First-principles data

PtS [No. 131] (+5.4% shear strain between [110] and [001]) was studied in DFT-LDA, where its lowest Γ-point phonon frequency excluding acoustic modes (imaginary reported as negative) equals 107.7 cm-1.
Experiment gives MnRb2Se2 (Ibam) a volume of 33.13 Å³/atom (diffraction). Within DFT (PBE), MnRb2Se2 [No. 72] is found to have a mean atomic volume of 34.1 Å³ per atom.
TiCrN2 [P4/mmm] was studied in DFT (PBEsol), where its total magnetic moment per atom equals 0.60 μB/atom.
F4GaRb [No. 119] was studied in DFT (PBE), where its orientationally averaged electronic relative permittivity εr,∞ equals 1.946, its n_avg (long-wavelength limit, mean over directions) equals 1.395 and its optical birefringence (extraordinary minus ordinary) equals 0.004.
Within r2SCAN+D3(BJ), TaWMo2Se8 [Pmm2] (+1.5% biaxial strain in the (010) plane) is found to have a density of states within about 0.4 eV of the Fermi energy of 0.224 states/eV per atom, a strain energy of 6.186 meV/atom and an average in-plane stress (σxx + σyy)/2 (tensile > 0) of 3.201 GPa.
GeSiW [No. 6] (-1% biaxial strain in the (001) plane) was studied in DFT (PBE), where its longest Ge–X distance (X = first-shell neighbor) equals 2.752 Å and its out-of-plane strain normal to (001) equals 0.388 %.
MgO4Sn3 [No. 99] was studied in DFT-LDA, where its theoretical lowest direct bandgap equals 1.782 eV.
Within GFN1-xTB (tight binding), SiGe [Pm] (remark: doubtful: the gap is so narrow that the bands may be crossed or inverted) is found to have a theoretical lowest direct bandgap of 0.262 eV.
CuAgNiGa [F-43m] was studied in DFT (PBE), where its crystallographic density Dx equals 9.047 g cm⁻³, its mean nearest-neighbour distance equals 2.614 Å, its a-axis lattice constant equals 6.038 Å and its Ag-site bond length averaged over the 8 nearest neighbours equals 2.614 Å.
Within DFT (PBEsol), Na3CaBiSe4 [P-43m] is found to have an electron effective mass of 0.59 m₀.
Cl6K2PbSn [No. 123] was studied in DFT-LDA, where its theoretical lowest direct bandgap equals 1.196 eV.
Within DFT (PBE), Ba2Hf3O9Sr [No. 123] is found to have a ΔHf of -3.38 eV atom⁻¹.
Within r2SCAN meta-GGA, a two-dimensional crystal of O3Sn2Zn (remark: doubtful: it relaxed to a cell whose proportions differ from the given one's by over 8%; without LO-TO splitting) is found to have a highest phonon wavenumber at q = 0 (without LO–TO splitting) of 576 cm-1.
CoMoP2 [No. 164] was studied in DFT (PBE), where its crystallographic density Dx equals 6.802 g cm⁻³, its mean nearest-neighbour distance equals 2.312 Å, its a-axis lattice constant equals 3.303 Å, its lattice parameter c equals 5.603 Å and its Co-site bond length averaged over the 6 nearest neighbours equals 2.252 Å.
Within DFT (PBEsol), CdSnSi2O6 [C2/c] (+2.4% biaxial strain in the (001) plane, other dimensions held) is found to have a harmonic mean of the directional hole effective masses of 1.342 m₀, a strain energy of 8.305 meV/atom and an average in-plane stress (σxx + σyy)/2 (tensile > 0) of 4.415 GPa.
B2Co3Pd [No. 42] (+3% uniaxial strain along [001]) was studied in RPBE, where its density of states within about 0.2 eV of the Fermi energy equals 1.177 states/eV per atom, its spin polarization near the Fermi level equals -58.63 % and its maximum site-projected spin moment equals 1.130 μB.
Within PET-OMat-S (machine-learned potential), As2MgMn [No. 160] (remark: without LO-TO splitting) is found to have a highest phonon wavenumber at q = 0 (without LO–TO splitting) of 273 cm-1.
Within PBE+D3(BJ), WMoS2Se2 [P-6m2] is found to have an electron effective mass of 0.63 m₀.
HfN2OSi [No. 9] (on the lattice of GeSiN2O) was studied in DFT (PBEsol), where its mean nearest-neighbour distance equals 1.712 Å and its Hf-site bond length averaged over the 4 nearest neighbours equals 2.003 Å.
Measurements on InN (wurtzite, P63mc) find a density of 6.88 g/cm³ (300 K). InN [No. 187] was studied in DFT (PBE), where its crystallographic density Dx equals 7.872 g cm⁻³, its mean nearest-neighbour distance equals 2.392 Å, its a-axis lattice constant equals 3.262 Å, its lattice parameter c equals 2.948 Å and its minimum pair distance r_min around In sites equals 2.392 Å.
Within r2SCAN meta-GGA, CoNi2RuSi8 [No. 10] (-2% biaxial strain in the (001) plane) is found to have a density of states within about 0.4 eV of the Fermi energy of 0.230 states/eV per atom, a strain energy of 11.07 meV/atom and an average in-plane stress (σxx + σyy)/2 (tensile > 0) of -6.722 GPa.
ordered Cd0.25Zn0.75Se [No. 215] (on the lattice of CdZn3S4) was studied in SevenNet-0 (machine-learned potential), where its incompressibility equals 102 GPa.
Within revPBE+D3(BJ), chalcopyrite ZnSnP2 [I-42d] is found to have a harmonic mean of the directional hole effective masses of 0.169 m₀, an isotropic shear modulus μ (Hill approximation) of 40.54 GPa, a Hill-averaged Young's modulus of 103.0 GPa, a single-crystal elastic constant C11 of 110.9 GPa and a single-crystal elastic constant C12 of 57.11 GPa.
LiTlSnSb2 [P-4m2] was studied in RPBE, where its theoretical bandgap equals 0.00 eV.
ordered In0.5Ga0.5S0.25Se0.75 [No. 156] (-0.5% biaxial strain in the (0001) plane) was studied in PBE+D3(BJ), where its a-axis lattice constant equals 3.822 Å, its lattice parameter c equals 16.30 Å, its crystallographic density Dx equals 5.139 g cm⁻³, its mean nearest-neighbour distance equals 2.534 Å, its shortest Se–X distance (X in the first shell) equals 2.493 Å and its longest Se–X distance (X = first-shell neighbor) equals 2.614 Å.
A sheet of WSSe (-2.4% biaxial strain in its plane) was studied in GFN1-xTB (tight binding), where its strain energy equals 15.04 meV/atom and its average in-plane stress (tensile positive) equals -3.462 N/m.
W2MoSi6 [C222] (+1% biaxial strain in the (001) plane) was studied in DFT (PBEsol), where its a-axis lattice constant equals 4.619 Å, its lattice constant b equals 8.009 Å, its lattice parameter c equals 6.549 Å, its crystallographic density Dx equals 8.665 g cm⁻³, its mean nearest-neighbour distance equals 2.550 Å and its shortest W–X distance (X in the first shell) equals 2.566 Å.
Experimentally, unstrained BCo2 (I4/mcm) has a volume of 8.85 Å³/atom (diffraction). BCo2 [No. 140] (+3% biaxial strain in the (001) plane) was studied in SevenNet-0 (machine-learned potential), where its mean atomic volume equals 8.9 Å³ per atom.
Experimentally, SbSe2Tl (Cmmm) has a volume of 28.21 Å³/atom (diffraction). SbSe2Tl [No. 166] was studied in DFT (PBEsol), where its mean atomic volume equals 27.5 Å³ per atom.
Within PET-OMat-S (machine-learned potential), ScHfCo4 [F-43m] is found to have a ΔHf of -0.36 eV atom⁻¹.
O4VW [No. 65] was studied in DFT (PBE), where its a-axis lattice constant equals 6.644 Å, its lattice constant b equals 6.854 Å, its lattice parameter c equals 2.862 Å, its crystallographic density Dx equals 7.613 g cm⁻³ and its mean nearest-neighbour distance equals 1.967 Å.
AlBa4FeNb2O12 [No. 38] (+4.5% uniaxial strain along [010], other dimensions held) was studied in DFT (PBE), where its total magnetic moment per atom equals 0.25 μB/atom.